Computed values

When TbVO<sub>3</sub> (space group Pnma, no. 62) is calculated with HSE06 hybrid DFT (remark: 4f levels left out), the calculated band gap E<sub>g</sub> is 2.34 eV.
When Mn<sub>4</sub>SiTe<sub>2</sub> (space group I4/mmm, no. 139) is calculated with HSE06 hybrid DFT, the calculated band gap E<sub>g</sub> is 0.99 eV.
We ran r2SCAN meta-GGA on BeIn2GeSb4 (space group I-4) (remark: without spin-orbit coupling) and found that its calculated band gap E<sub>g</sub> is 0.24 eV.
We ran r2SCAN meta-GGA on gurimite (Ba<sub>3</sub>V<sub>2</sub>O<sub>8</sub>) and found that its calculated band gap E<sub>g</sub> is 4.19 eV. Measurements on Ba3V2O8 (R-3m) find a band gap of 3.57 eV (powder, UV-vis diffuse reflectance).
We ran r2SCAN meta-GGA on W6Ge (space group P4/nmm) and found that its calculated band gap E<sub>g</sub> is 0.00 eV.
We ran r2SCAN meta-GGA on Hf5MnSn3 (space group P63/mcm) and found that its calculated band gap E<sub>g</sub> is 0.00 eV.
When SrMn<sub>2</sub>As<sub>2</sub> (space group Pnma, no. 62) is calculated with HSE06 hybrid DFT, the calculated band gap E<sub>g</sub> is 1.68 eV.
When DyK3F6 (space group P-62m, no. 189) is calculated with HSE06 hybrid DFT (remark: 4f levels left out), the calculated band gap E<sub>g</sub> is 7.91 eV.
We ran r2SCAN+rVV10 on KAl2SbO6 (space group C2/m) and found that its calculated band gap E<sub>g</sub> is 3.39 eV.
We ran HSE06 hybrid DFT on Cd3TeSe2 (space group Fdd2) and found that its calculated band gap E<sub>g</sub> is 1.44 eV.
We ran DD-RSH-CAM with spin-orbit coupling on BaTe<sub>2</sub>O<sub>7</sub> (space group Imma, no. 74) and found that its calculated band gap E<sub>g</sub> is 4.29 eV.
We ran r2SCAN meta-GGA on LaMg<sub>2</sub>GaO<sub>5</sub> (space group P1, no. 1) and found that its calculated band gap E<sub>g</sub> is 3.74 eV.
When SrCu<sub>3</sub>O<sub>3</sub> (space group C2/m, no. 12) is calculated with r2SCAN meta-GGA, the calculated band gap E<sub>g</sub> is 0.00 eV.
When TaPd2Ge3 (space group P21/m) is calculated with r2SCAN meta-GGA, the calculated band gap E<sub>g</sub> is 0.00 eV.
We ran HSE06 hybrid DFT on CdGeN<sub>2</sub> (space group Pna2<sub>1</sub>, no. 33) and found that its calculated band gap E<sub>g</sub> is 2.31 eV.
When BiRuO<sub>4</sub> (space group Cmcm, no. 63) is calculated with HSE06 hybrid DFT, the calculated band gap E<sub>g</sub> is 2.02 eV.
We ran LAK on Zn<sub>2</sub>AlP<sub>5</sub> (space group I-4, no. 82) and found that its calculated band gap E<sub>g</sub> is 1.84 eV.
We ran HSE06 hybrid DFT on SrBC2 (space group Pnma, no. 62) and found that its calculated band gap E<sub>g</sub> is 1.24 eV.
When BaCuCdAlSe4 (space group I-4) is calculated with DD-r2SCANH with spin-orbit coupling, the calculated band gap E<sub>g</sub> is 1.12 eV.
We ran r2SCAN+rVV10 on MnNBr (space group Pmmn) and found that its calculated band gap E<sub>g</sub> is 0.00 eV.
When Li<sub>2</sub>Tc<sub>4</sub>O<sub>9</sub> (space group C2/c, no. 15) is calculated with r2SCAN meta-GGA, the calculated band gap E<sub>g</sub> is 1.00 eV.
We ran r2SCAN meta-GGA on NiPd6Se4 (space group P21) and found that its calculated band gap E<sub>g</sub> is 0.00 eV.
When ZnGeF<sub>4</sub> (space group P2<sub>1</sub>, no. 4) is calculated with r2SCAN meta-GGA, the calculated band gap E<sub>g</sub> is 4.69 eV.
We ran r2SCAN+rVV10 on InAsSe<sub>3</sub> (space group R-3m, no. 166) and found that its calculated band gap E<sub>g</sub> is 0.00 eV.